| formula | symmetry | functional | volume [Å³ per atom] | experiment |
|---|---|---|---|---|
| barium copper tin selenide Ba3Cu2Sn2Se8 | Fdd2, #43 | HSE | 29.4 | - |
| copper mercury oxide CuHg3O4 | C2/c, #15 | r²SCAN+U | 14.4 | - |
| AuIn3Li2Pd2Ti3 | I4mm, #107 | HSEsol | 16.8 | - |
| lithium vanadium sulfide LiVS2 | P31m, #157 | r²SCAN | 15.9 | LiVS2 (P-3m1): volume = 15.19 Å³/atom (diffraction) |
| GeO4Sn | I4_1md, #109 | r²SCAN | 10.7 | - |
| As2S3 | C2, #5 | r²SCAN+rVV10 | 23.9 | As2S3 (P21/c): volume = 23.14 Å³/atom (diffraction) |
| thallium lead fluoride TlPbF3 | R3m, #160 | r²SCAN+rVV10 | 20.2 | - |
| titanium beryllium silicide Ti3Be4Si4 | Immm, #71 | r²SCAN | 12.2 | - |
| calcium platinum oxide CaPt3O6 | C2/m, #12 | r²SCAN | 14.4 | - |
| barium tantalum oxide Ba2TaO4 | I4/mmm, #139 | r²SCAN | 16.0 | - |
| TlSbO2 | P2/c | r²SCAN | 21.2 | - |
| zinc tantalum oxide ZnTa2O6 | Imm2, #44 | r²SCANh | 12.0 | ZnTa2O6 (Pbcn): volume = 11.32 Å³/atom (diffraction) |
| rhombohedral BaCeO3 | - | r²SCAN | 17.2 | volume = 17.32 Å³/atom (diffraction) |
| Ag2CuGe4Li5Mg4Te16 | P-4, #81 | r²SCAN | 31.3 | - |
| sodium rhenium nitride NaReN2 | P6_3/mmc, #194 | r²SCAN | 10.4 | - |
| magnesium titanium oxide MgTiO3 | C2/m, #12 | r²SCAN+U | 10.8 | MgTiO3 (R-3): volume = 10.25 Å³/atom (diffraction) |
| sodium platinum oxide NaPt3O6 | Cmmm, #65 | GGA-PBEsol | 11.5 | - |
| AsIn2P | P3m1, #156 | r²SCAN+rVV10 | 26.8 | - |
| hafnium lead boride Hf2PbB | P6_3/mmc, #194 | r²SCAN | 19.2 | - |
| RhTe | R-3m | r²SCAN+D4 | 21.8 | RhTe (P63/mmc): volume = 19.51 Å³/atom (diffraction) |
| As2Cd3Ga2SSe2 | Imm2, #44 | r²SCAN | 25.5 | - |
| Sc4TiN4 | I4/m | r²SCAN | 12.3 | - |
| zinc beryllium oxide ZnBe2O3 | I-4m2, #119 | HSE | 8.3 | - |
| LaPdAuO4 | C2/c | r²SCAN | 13.6 | - |